First-principles data

At the PET-OMat-S (machine-learned potential) level, Al<sub>4</sub>Co<sub>5</sub>Pb [P4/mmm, No. 123] shows a mean atomic volume of 12.8 Å3/atom.
At the MACE-MPA-0 (machine-learned potential) level, MnAl6 [Cmcm] shows a mean atomic volume of 15.0 Å3/atom.
At the PET-OMat-S (machine-learned potential) level, Ag7Al2 [P-3m1] shows a mean atomic volume of 17.2 Å3/atom.
According to DFT (r2SCAN), Co<sub>6</sub>Ta<sub>7</sub> [R-3m, No. 166] ((0001) in-plane biaxial strain of +1%) has a mean atomic volume of 14.3 Å3/atom.
According to DFT (PBEsol), Pb<sub>4</sub>S<sub>3</sub>Se<sub>3</sub>Sn<sub>2</sub> [Cm, No. 8] has a mean atomic volume of 26.4 Å3/atom.
According to SevenNet-0 (machine-learned potential), CoAg [R-3m] (+0.8% biaxial strain in the (0001) plane) has a mean atomic volume of 14.7 Å3/atom.
According to DFT (PBEsol), Ni<sub>3</sub>Ti [Pmmn, No. 59] (at a pressure of 5 GPa) has a mean atomic volume of 11.1 Å3/atom. As measured, Ni3Ti (P63/mmc) at ambient pressure has a volume of 11.67 Å³/atom (diffraction).
According to PET-OMat-S (machine-learned potential), Co<sub>4</sub>Ge<sub>6</sub>Hf [I-42m, No. 121] has a mean atomic volume of 15.0 Å3/atom.